DFT (r2SCAN) run on Sm2Ga2Se(01-15) surface [R-3m, rhombohedral] (remark: on (01−15), C next to Sm, H to Ga and Sm) finished: r2SCAN E_act for CH4_ads dissociation = 1.40 eV, activation barrier Ea for dissociative adsorption of CH4(g) calculated with the r2SCAN functional = 1.213 eV, adsorption energy ΔE_ads of CH4 dissociated into neighboring fragments, calculated with r2SCAN = 0.68 eV, DFT-r2SCAN transition-state energy for bond cleavage in CH4 = 1.21 eV
DFT (r2SCAN) run on Sc5Si3 [P6_3/mcm, hexagonal], interstitial Al atom (remark: with one Si atom pushed out of its site, with the framework broken) finished: binding energy of an extra aluminum atom to the host lattice = -1.23 eV
r²SCAN+rVV10 run on ordered CuInSe0.5S1.5(2 0 -1) surface [C2, monoclinic] finished: surface energy = 0.7 J/m²
hybrid DFT (HSE06) run on Ca3MoO6 [P21/c] finished: calculated Eg^dir = 4.00 eV, calculated band gap including spin-orbit coupling = 3.79 eV
DFT (r2SCAN) run on CoNi3Si4 [Pm, monoclinic] finished: mass per unit volume = 6.12 g/cm³, decomposition energy (negative if stable) = 6 meV atom⁻¹, cohesive energy = 5.13 eV atom⁻¹, D(EF) = 0.25 per eV per atom
DFT (r2SCAN) run on Zn35FeO36 [P3m1, trigonal] finished: cell volume per atom = 12 Å³/atom
DFT (r2SCAN) run on Zr2Co3Ga [P6_3/mmc, hexagonal] finished: mass per unit volume = 8.09 g/cm³, decomposition energy (negative if stable) = 45 meV atom⁻¹, cohesive energy = 5.07 eV atom⁻¹, D(EF) = 0.47 per eV per atom
DFT (r2SCAN) run on Zn18NbW17N36 [P-6m2, hexagonal] finished: shear modulus μ = 121 GPa, modulus of elasticity = 319 GPa
DFT (r2SCAN) run on sulvanite-type Cu3VTe4, temperature: 300, doping: 20 finished: n-type Nv*K* at 300 K and a carrier density of 10²⁰ cm⁻³ = 4.1, n-type PF_best/PF_worst at 300 K and the optimal doping for the best axis = 1.0, Fermi surface complexity factor at 300 K for a hole concentration of 10²⁰ cm⁻³ = 2.0, p-type PF_best/PF_worst at 300 K and the optimal doping for the best axis = 1.0
DFT (r2SCAN) run on columbite-type MgV2O6 [Pbcn] finished: cell volume per atom = 10 Å³/atom; vs experimental value: MgV2O6 (C2/m): volume = 11.28 Å³/atom (diffraction)
r²SCANh run on Cd8Sn4Ge4BiP15 [P1, triclinic] finished: calculated energy band gap = 1.2 eV
DFT (r2SCAN) run on Mn4N3 [I4/mmm], neutral N vacancy finished: M_tot(with vacancy) − M_tot(pristine) = -1.52 μ_B
DFT (PBEsol) run on LuRh3B [Pm-3m] finished: mass per unit volume = 11.74 g/cm³, decomposition energy (negative if stable) = -48 meV atom⁻¹, D(EF) = 0.71 per eV per atom
DFT (r2SCAN) run on Ag4Zn3Al2 [P-1, triclinic] finished: formation energy = 0.0 eV atom⁻¹
DFT (r2SCAN) run on raspite (PbWO4) finished: bulk modulus K = 58 GPa; vs experimental value: PbWO4 (I41/a): bulk modulus = 67 GPa
DFT (PBEsol) run on Ni2HfSi [Pnma] finished: cell volume per atom = 13 Å³/atom